Simulation summary

Within GGA-PBEsol, rhombohedral KCa2InI6 (R3, #146) is found to have a compression modulus of 17 GPa.
Within LDA, orthorhombic Na2LiTlI4 (Cmmm, #65) (+0.5% equibiaxial strain in (010)) is found to have a volume of 31.3 Å³/atom.
Pt2CuAl (P4/mmm) was studied in r²SCAN, where its a equals 3.972 Å, its cell parameter along the c axis equals 3.489 Å, its density ρ equals 14.50 g/cc, its mean distance to the closest neighbouring atom equals 2.643 Å and its closest interatomic contact involving platinum equals 2.643 Å.
Within SevenNet-l3i5+D3(BJ) (machine-learned potential), rhombohedral Zn2HfSiO6 (R3, #146) is found to have a lowest q = 0 optical phonon frequency ν_opt (minus sign if imaginary) of 78.60 1/cm.
tetragonal CrP (I41md, #109) (constrained to the VP lattice) was studied in HSEsol, where its calculated energy band gap equals 0.00 eV.
KCuCl2 (I-42d) was studied in PET-MAD-S 1.6+D3(BJ) (machine-learned potential) (remark: doubtful: it relaxed to a cell whose proportions differ from the given one's by over 8%), where its C44 equals 9.91 GPa, its polycrystalline Poisson's ratio ν (Hill average) equals 0.330, its longitudinal sound velocity vl (polycrystalline) equals 3.743 km/s, its speed of sound (shear waves, polycrystal) equals 1.886 km/s and its elastic-constant Debye temperature TD equals 221.4 K.
Experimentally, WSSe (alloy, P63/mmc) has an optical gap of 1.77 eV (1 layer, micro-photoluminescence peak). trigonal WSSe (P-3m1, #164) was studied in r2SCAN+rVV10, where its calculated smallest direct gap equals 1.773 eV.
Within GGA-PBEsol, monoclinic CsC2O2 (C2/m, #12) (ε_[010] = -1.2%, uniaxial) (remark: without LO-TO splitting) is found to have a highest Γ-point phonon frequency of 1774 1/cm.
Within GGA-PBEsol, Sc4Zr2Pd5Pt (C2/m) is found to have a compression modulus of 131 GPa.
Within PET-MAD-S 1.6 (machine-learned potential), W3Rh5 (Amm2) is found to have a Voigt–Reuss–Hill shear modulus of 117.4 GPa, a Young's modulus (Voigt–Reuss–Hill average) of 305.8 GPa, a polycrystalline Poisson's ratio ν (Hill average) of 0.302, a longitudinal sound velocity vl (polycrystalline) of 5.186 km/s, a speed of sound (shear waves, polycrystal) of 2.763 km/s and an elastic-constant Debye temperature TD of 377.9 K.
Within LDA, Al3BN4 (P-43m) is found to have a volume of 9.1 Å³/atom.
trigonal GaBiCl6 (P312, #149) was studied in vdW-DF, where its volume equals 28.5 Å³/atom.
Measurements on SeO2 (P42/mbc) find a volume of 14.75 Å³/atom (286 K, diffraction). orthorhombic SeO2 (Fdd2, #43) was studied in PET-OMat-S+D3(BJ) (machine-learned potential) (remark: doubtful: it relaxed to a cell whose proportions differ from the given one's by over 8%), where its volume equals 14.1 Å³/atom.
Y2AsSe (Pmmn) was studied in HSE (remark: doubtful: it includes the strain energy of another functional's geometry), where its formation energy equals -1.97 eV/atom.
cubic BaSrAlTaO6 (F-43m, #216) was studied in HSE, where its calculated energy band gap equals 5.12 eV.
Within GGA-PBEsol, Cd4SSeTe2 (R3m) (+0.5% biaxial strain in the (0001) plane) (remark: doubtful: the gap is so narrow that the bands may be crossed or inverted) is found to have a calculated energy band gap of 0.06 eV.
hexagonal Sc3CoAl3Ge2 (P-62m, #189) was studied in optB88-vdW, where its density of states within about 0.2 eV of the Fermi energy equals 0.346 states/eV per atom.
Within MACE-MPA-0 (machine-learned potential), monoclinic ordered Sn2Se0.5S2.5 (Pm, #6) (remark: doubtful: it includes the strain energy of another functional's geometry) is found to have a mixing energy relative to Sn2Se3 and Sn2S3 in the R-3m structure of -0.957 meV/atom.
tetragonal Zr2TiVN4 (I4/mmm, #139) was studied in mBEEF (remark: not the ground state; doubtful), where its density of states within about 0.2 eV of the Fermi energy equals 0.222 states/eV per atom, its electron spin polarization in an energy window around EF equals -30.21 % and its maximum local spin moment equals 2.146 Bohr magnetons.
Within SOGGA, triclinic RbTlIn2Se2 (P-1, #2) (remark: doubtful: the cell and its end members may not have kept one structure) is found to have a mixing energy relative to RbInSe and TlInSe in the Cmcm structure of -17.85 meV/atom.
Within GGA-PBEsol, orthorhombic Pb3Ge2Sn (Imm2, #44) is found to have a formation energy of 0.26 eV/atom.
hexagonal ZrNi2Ag3 (P6/mmm, #191) was studied in LDA, where its density of states within about 0.2 eV of the Fermi energy equals 0.659 states/eV per atom.
When unstrained Cd2GeO4 (amorphous) is measured, the optical gap is 3.4 eV. Within rSCAN, Cd2GeO4 (C2/m) (on the lattice of Cd2SnO4) is found to have a calculated energy band gap of 0.47 eV.
Within PET-OMat-S (machine-learned potential), Sc5Co4Cu (P4/mmm) is found to have a volume of 15.6 Å³/atom.
Within GGA-PBEsol, orthorhombic Sr2InSi (Amm2, #38) (remark: without LO-TO splitting) is found to have a highest Γ-point phonon frequency of 238 1/cm.
Within revTPSS, orthorhombic Nb2TaMo3 (Cmm2, #35) is found to have a calculated energy band gap of 0.00 eV.
Within r²SCAN, rhombohedral NaLi2As (R3m, #160) is found to have a volume of 20.7 Å³/atom.
cubic Cs2KAuF6 (Fm-3m, #225) was studied in OFR2, where its volume equals 19.5 Å³/atom.
Experiment gives unstrained VC0.5 (alloy, orthorhombic, Pbcn) a band gap of 0 eV (a metal, no gap). Within HSE, trigonal CV2 (P-3m1, #164) (ε_[0001] = +2%, uniaxial) is found to have a calculated energy band gap of 0.00 eV.
orthorhombic AlTiZnGa (Pmmm, #47) was studied in PET-MAD-S 1.6 (machine-learned potential), where its compression modulus equals 95 GPa.
Within r²SCAN, rhombohedral Sc2HfN2 (R-3m, #166) (remark: doubtful) is found to have a Drude plasma frequency for light polarized in the basal plane of 3.222 eV and a c-axis resistivity–mean free path product of 29.76 10⁻¹⁶ Ω m².
monoclinic Zr2TiSe6 (C2/m, #12) was studied in r2SCAN+rVV10, where its formation energy equals -1.47 eV/atom.